First-principles data

DFT-PBEsol predicts that hexagonal ReMoTe₄ (P-6m2) (at a pressure of 4.5 GPa) has a magnetic moment of 0.00 μB/atom.
DFT-PBE gives monoclinic Ga₃InAs₂Sb₂ (Pm) (-3% equibiaxial strain in (001), other strain components zero) a mean distance to the nearest neighbour of 2.544 Å, a shortest distance from Ga to its first shell of neighbours of 2.505 Å and a longest distance from Ga to its first shell of neighbours of 2.680 Å.
DFT-PBE predicts that HfZr5N6 (Cm) has a density of states within about 0.4 eV of the Fermi level of 0.259 states/eV per atom.
GFN1-xTB (tight binding) predicts that wurtzite InN (P63mc) (at 3 GPa) has a shear modulus (Hill average) of 28.46 GPa, a Young's modulus (Hill average) of 77.25 GPa, an elastic constant C11 of 131.5 GPa, an elastic constant C12 of 70.36 GPa, an elastic constant C13 of 65.67 GPa and an elastic constant C33 of 144.9 GPa. Experiment gives InN (P63mc) a C11 of 225 GPa (film, grazing-incidence inelastic x-ray scattering), a C13 of 108 GPa (film, grazing-incidence inelastic x-ray scattering) and a C33 of 265 GPa (film, grazing-incidence inelastic x-ray scattering). Experiment gives InN (wurtzite, P63mc) at ambient pressure a C12 of 104 GPa (300 K).
DFT-PBEsol gives tetragonal VSr₂ScO₆ (P4/mmm) a formation energy of -3.13 eV/atom.
rSCAN gives rhombohedral Mn₂RuBa₃O₉ (R3m) a density of states within about 0.4 eV of the Fermi level of 0.228 states/eV per atom, a spin polarisation near the Fermi level of -97.41 % and a largest spin moment on one atom of 2.714 μB.
PET-OMAD-S (machine-learned potential) predicts that a 2D sheet of GeSnS₂Se₂ (-2.4% equibiaxial in-plane strain) (remark: without LO-TO splitting) has a highest zone-center phonon of 354 cm-1.
GFN1-xTB (tight binding) gives hexagonal SiGe (P6₃/mmc) ([11-20] axis strained uniaxially by +2.4%) (remark: without LO-TO splitting) a highest zone-center phonon of 387 cm-1. Measurements on Si0.5Ge0.5 (diamond-type random alloy, Fd-3m) find a highest zone-centre phonon of 490 cm⁻¹ (film, 300 K, Raman scattering).
DFT-PBEsol predicts that monoclinic Nb₃Ta₂N₅ (C2/m) (at a pressure of 12 GPa) has a density of states within about 0.2 eV of the Fermi level of 0.363 states/eV per atom.
HSE06@PBE gives HfZrO4 (Pc) a calculated band gap of 5.97 eV.
revPBE predicts that cubic CsO4Cl (F-43m) (+2.4% biaxial strain in the (111) plane) (remark: without LO-TO splitting) has a highest zone-center phonon of 1002 cm-1.
SevenNet-0 (machine-learned potential) predicts that orthorhombic Mn₂PAs (Pmc2₁) ((001) in-plane biaxial strain of -1.5%) has an energy relative to the unstrained cell of 2.822 meV/atom and a mean in-plane stress, positive in tension of -2.329 GPa.
GW (G0W0 from PBE) predicts that cubic perovskite SZO (at a pressure of 6 GPa) has a calculated smallest direct gap of 5.296 eV.
DFT (r2SCAN) predicts that CuCdInO3 (P3m1) (at 15 GPa) has a lattice constant a of 3.242 Å, a lattice constant c of 7.407 Å, a density of 8.345 g/cm³, a mean distance to the nearest neighbour of 2.160 Å, a shortest distance from O to its first shell of neighbours of 2.092 Å and a longest distance from O to its first shell of neighbours of 2.416 Å.
DFT-PBE gives rhombohedral VTi₂Hf₂N₅ (R-3m) ([11-20] axis strained uniaxially by -4.5%) a density of states within about 0.2 eV of the Fermi level of 0.448 states/eV per atom, an energy relative to the unstrained cell of 28.20 meV/atom and a uniaxial stress, positive in tension of -19.88 GPa.
WC gives MgAg2 (Cmcm) (remark: doubtful: it relaxed to a cell whose proportions differ from the given one's by over 8%) a lowest optical phonon at the zone centre (negative if imaginary) of 25.77 cm⁻¹.